Measurements on GaNa3O8P2 (P-1) find a volume of 12.20 Å³/atom (293 K, diffraction). With DFT-PBEsol, we obtain for monoclinic GaNa3O8P2 (space group C2/m) a volume of 11.1 Å³/atom.
Calculations on tetragonal Pt2YZn (space group I4/mmm) with DFT-r2SCAN yield a density of 12.96 g/cm³, a mean distance to the nearest neighbour of 2.874 Å, a lattice constant a of 4.237 Å, a lattice constant c of 7.771 Å and a mean distance from the Zn site to its 12 nearest neighbours of 2.915 Å.
With DFT-PBEsol, we obtain for Cs2HgI (space group Cmcm) a bulk modulus of 7 GPa.
In the lab, unstrained GeO2 (P42/mnm) shows an electronic permittivity of 4.4 (along c). In the lab, unstrained GeO2 (tetragonal, rutile, P42/mnm) shows a refractive index of 2.05. With DFT-PBEsol, we obtain for argutite (germanium dioxide) (+2% [110] uniaxial strain, lateral dimensions fixed) a lowest optical phonon at the zone centre (negative if imaginary) of 156.1 cm⁻¹, a mean electronic relative permittivity of 4.506 and a long-wavelength refractive index (mean over directions) of 2.123.
With DFT-r2SCAN, we obtain for cubic PbS4Zn3 (space group P-43m) a formation energy of -0.72 eV/atom.
With MACE-MPA-0 (machine-learned potential), we obtain for Co4Al3Ge (space group P4/mmm) (-1% biaxial strain in the (001) plane) a lowest optical phonon at the zone centre (negative if imaginary) of 111.7 cm⁻¹.
With DFT (LDA), we obtain for tetragonal B2RuTi2 (space group P4/mbm) a density of states within about 0.2 eV of the Fermi level of 0.218 states/eV per atom.
With PET-OMAD-S (machine-learned potential), we obtain for monoclinic AlInPSb (space group Cm) a bulk modulus of 57 GPa.